First-principles data

| formula | symmetry | system | functional | calculated lowest direct band-gap energy E_dir [eV] | experiment |
|---|---|---|---|---|---|
| InGaBP3 | P3m1 | - | r2SCAN meta-GGA | 0.435 | - |
| BaMgCu2V2O8 | P-3 | - | DFT (PBEsol) | 1.885 | - |
| HgGaBr4 | No. 2 | lattice fixed to that of HgGaCl4 | RS-DDH | 3.789 | - |
| Ga2AlN3 | No. 119 | - | PBEsol+D3(BJ) | 2.543 | Ga2AlN3 (alloy, P63mc): band gap = 4.09 eV (film, photoluminescence peak) |